crystal; space group; case; method; mean atomic volume [Å^3/atom]; experimental value
O3SrTi; P4mm, no. 99; -; MACE-MPA-0+D3(BJ) (machine-learned potential); 12.1; O3SrTi (Pm-3m): volume = 11.85 Å³/atom (diffraction)
ReS2Se2V; P3m1, no. 156; -; PBE+D3(BJ); 17.5; -
ordered NiGe0.125Si0.875; Pm, no. 6; -; PBEsol; 12.0; -
SnZrGe2; P-4m2; -; RPBE; 31.4; -
Al3Co3Ti2; P-4m2, no. 115; (001) in-plane biaxial strain of -1.5%; PBE; 13.1; -
PtTaZnZr; P4mm, no. 99; -; PET-MAD-S 1.6 (machine-learned potential); 17.4; -
ilmenite-type MgGeO3; R-3; at 3 GPa; PET-OMat-S (machine-learned potential); 9.9; MgGeO3 (R-3) at ambient pressure: volume = 9.67 Å³/atom (diffraction)
CoMnNi2; Pmmm, no. 47; -; MEAM (force field); 11.3; -
Ti2W5; Fmmm; +1.5% uniaxial strain along [001]; EAM (force field); 16.5; -
Ga5InN6; P3m1, no. 156; (0001) in-plane biaxial strain of +1%; r2SCAN; 12.2; -
NbO6Sr2Zr; P4/mmm, no. 123; -; PET-OMat-S (machine-learned potential); 14.1; -
Ag3B2Zr; P6/mmm, no. 191; -; PET-OMat-S (machine-learned potential); 14.7; -
zinc-blende HgSe; F-43m; -; LDA; 28.1; volume = 28.15 Å³/atom (diffraction)
ordered Sn0.25Si0.625Ge0.125; P3m1, no. 156; -0.5% uniaxial deformation along [11-20]; r2SCAN; 23.8; -
Rb3CrGe2O7; P63/mmc; -; PBE+U; 16.0; -
MoW5; Cmmm; at 3 GPa; PBE; 15.9; -
CuO2Zn; P3m1, no. 156; -; MACE-MPA-0 (machine-learned potential); 12.1; -
dyscrasite (Ag3Sb); Pmm2, no. 25; -0.8% uniaxial deformation along [100]; LDA; 18.2; unstrained Ag3Sb (Pmm2): volume = 18.69 Å³/atom (diffraction)
GeHfO4; Cmmm, no. 65; -; LDA; 10.7; GeHfO4 (I41/a): volume = 10.34 Å³/atom (diffraction)
BaNi4Sb6; C2/c; -; PBE; 22.5; -
Ag3NbS4; P-43m, no. 215; -; PBEsol; 26.1; -
Fe3Si; Fm-3m; at 10 GPa; PBE; 10.5; Fe3Si (Fm-3m) at ambient pressure: volume = 11.34 Å³/atom (diffraction)
ordered Sr0.5Ca0.5F2; R-3m, no. 166; -; PBEsol; 14.6; -
simple cubic Si; -; -; MACE-MPA-0 (machine-learned potential); 16.0; Si (Fd-3m): volume = 20.02 Å³/atom (diffraction)